Simulation summary

r²SCAN gives TaFe5Pt6 (Cmmm) a mean atomic volume of 14.2 Å³/atom.
r²SCAN gives Y4PS2 (No. 12) a mean atomic volume of 24.2 Å³/atom.
r²SCAN predicts that Ba8In (No. 139) has a mean atomic volume of 59.0 Å³/atom.
r²SCAN gives Ti5Pd4Pt (No. 123) a mean atomic volume of 15.4 Å³/atom.
r²SCAN gives ordered ScGa1.5Al0.5 (No. 194) a mean atomic volume of 17.3 Å³/atom.
r²SCAN gives Ba3Ga10GeO20 (No. 12) a mean atomic volume of 13.3 Å³/atom.
r²SCAN gives LiAcTeO5 (No. 15) a mean atomic volume of 13.3 Å³/atom.
r²SCAN predicts that LaAu2Ga2Sn (No. 164) has a mean atomic volume of 21.7 Å³/atom.
r²SCAN predicts that Nb6PdAu (No. 65) has a mean atomic volume of 17.4 Å³/atom.
r²SCAN gives Y4Rh5In (No. 123) a mean atomic volume of 19.2 Å³/atom.
r²SCAN+rVV10 gives LiBrO3 (No. 4) a mean atomic volume of 14.8 Å³/atom.
r²SCAN+U predicts that CsRb2CeF6 (No. 14) has a mean atomic volume of 23.4 Å³/atom.
r²SCAN gives Y(SeO3)F (No. 11) a mean atomic volume of 16.7 Å³/atom.
r²SCAN gives Ca7In3N2 (No. 65) a mean atomic volume of 24.6 Å³/atom.
r²SCAN+rVV10 predicts that Cs2NaHgCl5 (Cmc21) has a mean atomic volume of 32.1 Å³/atom.
r²SCAN gives Mg3Mn2Ga7 (No. 15) a mean atomic volume of 17.6 Å³/atom.
r²SCAN+rVV10 predicts that C3H6N4O (P21/c) has a mean atomic volume of 8.8 Å³/atom. Experiment gives C3H6N4O (P21/c) a volume of 9.53 Å³/atom (292 K, diffraction).
r²SCAN+rVV10 predicts that hydrogen (No. 205) has a mean atomic volume of 11.9 Å³/atom.
r²SCAN predicts that AgGe2BO6 (No. 15) has a mean atomic volume of 12.6 Å³/atom.
r²SCAN gives Cu4Au4Sn (No. 87) a mean atomic volume of 15.8 Å³/atom.
r²SCAN predicts that CoNiSn2 (No. 10) has a mean atomic volume of 17.0 Å³/atom.
r²SCAN predicts that HfTiIrPd (F-43m) has a mean atomic volume of 16.5 Å³/atom.
r²SCAN gives Pd3AgZn4 (No. 47) a mean atomic volume of 14.3 Å³/atom.
r²SCAN+rVV10 gives KOsP (No. 129) a mean atomic volume of 27.3 Å³/atom.